Simulation summary

| compound | symmetry | expt. | functional | remark | average volume per atom [Å³/atom] |
|---|---|---|---|---|---|
| Mo$_2$InGaO$_8$ | Imm2 | - | r2SCAN | - | 11.3 |
| Fe2Co5Ni2Si | P4/mmm | - | PET-OMat-S (machine-learned potential) | - | 11.0 |
| CaAg$_2$Ga | Pnma | - | PBEsol | - | 20.1 |
| Cu$_4$Mg$_2$SiGeSe$_8$ | Amm2 | - | PET-OMAD-S+D3(BJ) (machine-learned potential) | - | 21.1 |
| Ti$_4$Fe$_4$Co$_3$IrIn$_4$ | P-43m | - | PBEsol | - | 13.6 |
| HfCu$_2$Si$_2$ | I4/mmm | - | r2SCAN+SOC | - | 14.0 |
| K2NH5 | Cm | - | LDA | - | 13.9 |
| AlSb | P42/mnm | AlSb (F-43m): volume = 28.86 Å³/atom (diffraction) | PBEsol | - | 30.9 |
| Y$_3$Pd$_2$Ga | P4/mmm | - | PBEsol | - | 21.2 |
| ReAu$_5$ | Amm2 | - | r2SCAN | - | 17.1 |
| Pt$_4$Ni$_5$PdCu$_2$ | I4mm | - | MACE-MPA-0 (machine-learned potential) | - | 13.2 |
| Sc$_2$BiO$_2$ | I4/mmm | - | LDA | - | 16.3 |
| WCrO$_4$ | Cmmm | - | PBEsol | not the ground state | 10.4 |
| TiIr5 | Cmmm | - | PBEsol | - | 14.1 |
| CaAuAl | P-62m | - | PET-OMAD-S (machine-learned potential) | - | 20.8 |
| Y$_2$Nb$_2$C$_3$ | C2/m | - | PBEsol | - | 15.3 |
| In$_2$SnGeO$_7$ | Cm | - | PBEsol | - | 13.8 |
| Sr$_2$AuO$_2$Cl | R-3m | - | r2SCAN | - | 22.2 |
| Sc5Pd4Au | P4/mmm | - | PBEsol | - | 17.7 |
| Cs$_2$PdNiH$_6$ | P-3m1 | - | PET-OMat-S (machine-learned potential) | - | 17.2 |
| Ag$_2$HgSiS$_3$Te | Cm | - | r2SCAN | - | 24.3 |
| V$_2$NbGa$_2$ | P4/mbm | - | r2SCAN | - | 14.9 |
| Ta$_2$NbCo$_2$Cu | I4/mmm | - | r2SCAN | - | 14.2 |
| TiAu$_8$ | I4/mmm | - | r2SCAN | - | 17.4 |